DFT results

crystal  space group  functional  volume [Å³ per atom]  measured
K-Au-Sn compound KAu4Sn2  I4/mcm  PBE  24.6  KAu4Sn2 (I-4c2): volume = 22.86 Å³/atom (diffraction)
Hf-Os-Hg-Bi compound Hf9Os7Hg2Bi2  P4mm  r²SCAN+rVV10  19.3  -
KBaP  P63/mmc  LAK  31.9  -
calcium hexafluorosilicate  R-3  r²SCAN  13.5  -
CuMn2F6 (copper manganese fluoride)  P21/c  r²SCAN  12.3  -
ZnBe3ReN5 (zinc beryllium rhenium nitride)  P21  r²SCAN+rVV10  9.5  -
PbRuO3 (lead ruthenium oxide)  Imma  r²SCAN  12.4  -
C2NTa3  R-3m  PBE  11.0  -
lithium metaphosphate  Pbcn  r²SCAN  10.4  LiPO3 (P21/c): volume = 11.91 Å³/atom (diffraction)
Os2CoGe  I4/mcm  r²SCAN  13.6  -
CrNb3S6 (chromium niobium sulfide)  P6322  r²SCAN+rVV10  17.4  -
FeGaCl3 (iron gallium chloride)  P-1  r²SCAN+U+rVV10  22.7  -
Mn2Hg15O3 (manganese mercury oxide)  P1  r²SCAN  22.2  -
GeNiSe3  R-3  r²SCAN+rVV10  21.1  -
Eu3Ge5 (europium germanide)  Cmcm  PBE  23.3  -
KRhS2 (potassium rhodium sulfide)  R-3m  r²SCANh  19.8  -